{"compound": "B₂AlAs₃", "space_group": "I4̄m2, no. 119", "method": "rSCAN", "mean electron mass [electron masses]": 0.34}
{"compound": "cubic diamond (C)", "system": "under an applied pressure of 8 GPa", "method": "GGA-PBE", "volume [Å³ per atom]": 5.6, "experiment": "C (Fd-3m) at ambient pressure: volume = 5.67 Å³/atom (303 K, diffraction)"}